First-principles data

Ge2SSe [P2_1/m, monoclinic], two-dimensional crystal, 2L by LAK -> valence band maximum below the vacuum level 4.71 eV [expt.: Ge2SSe (alloy, Pnma): ionisation energy = 5.6 eV (XPS)]